Computed values

At the TASK level, monoclinic Ag2SiS3 (Cc) shows a calculated smallest direct gap of 2.770 eV. At the TPSS level, tetragonal KAu2P (I-42d) (-1.5% biaxial strain in the (001) plane) shows a volume of 31 Å³ per atom. At the HSE06 hybrid DFT level, Zn2In3MnS8 (R-3m) shows a largest spin moment on one atom of 4.194 μB. In the lab, unstrained Mn2CoIn (F-43m) shows a saturation moment per atom of 0.475 μB (polycrystal, 5 K, SQUID). According to GAM, cubic Mn2CoIn (F-43m) (+3.6% biaxial strain in the (001) plane) has a net moment of 0.2 μB per atom. Measurements on BaMgF4 (Cmc21) find an optical gap of 9.5 eV (absorption onset from transmission and excitation spectra). According to DFT (PBEsol), orthorhombic barium magnesium tetrafluoride (Cmcm) has a calculated smallest direct gap of 7.058 eV. At the DFT (PBEsol) level, tetragonal SrCuMnGe2 (I-4m2) shows a lattice constant a of 4.209 Å, a lattice constant c of 10.44 Å, a density of 6.309 g/cm³, a mean distance to the nearest neighbour of 2.622 Å, a shortest distance from Mn to its first shell of neighbours of 2.463 Å and a longest distance from Mn to its first shell of neighbours of 2.463 Å. At the r2SCAN meta-GGA level, orthorhombic BeCu2GeS4 (Ama2) (remark: doubtful: two programs disagree under PBEsol) shows a refractive index at 589 nm of 3.057. At the DFT (PBEsol) level, tetragonal ScRhPtSn (I-4m2) shows a volume of 17 Å³ per atom. According to SevenNet-l3i5 (machine-learned potential), hexagonal TmCuGe (P6_3mc) has an energy of formation of -0.7 eV per atom. At the DFT (PBEsol) level, K2TeBrCl5 (I4mm) (+1.2% uniaxial strain along [100]) shows an energy relative to the unstrained cell of 0.022 meV/atom and a uniaxial stress, positive in tension of 0.198 GPa. According to r2SCAN+rVV10+SOC, Ca3HfRh8 (P3m1) has a volume of 17 Å³ per atom. At the DFT (PBEsol) level, monoclinic La2ScGaO6 (C2/m) shows an energy of formation of -3.2 eV per atom. At the HSE06 hybrid DFT level, orthorhombic Mn3Al2Ge (Cmmm) shows a density of states within about 0.2 eV of the Fermi level of 0.418 states/eV per atom, a spin polarisation near the Fermi level of -46.31 % and a largest spin moment on one atom of 3.409 μB. At the r2SCAN meta-GGA level, In4Si3GeO14 (R-3m) shows a hole mass (harmonic mean over directions) of 3.110 m_e and a median energy of the optical transitions of 11.03 eV. According to SCAN, triclinic Ag2B2S3Se (P1) (P1 order with 42% unlike pairs) has a calculated band gap of 2.2 eV. At the HSE06 hybrid DFT level, tetragonal MnCuCo4Sn2 (P4/mmm) (-0.75% biaxial strain in the (001) plane) (remark: doubtful: the cell isn't fully relaxed) shows a volume of 15 Å³ per atom.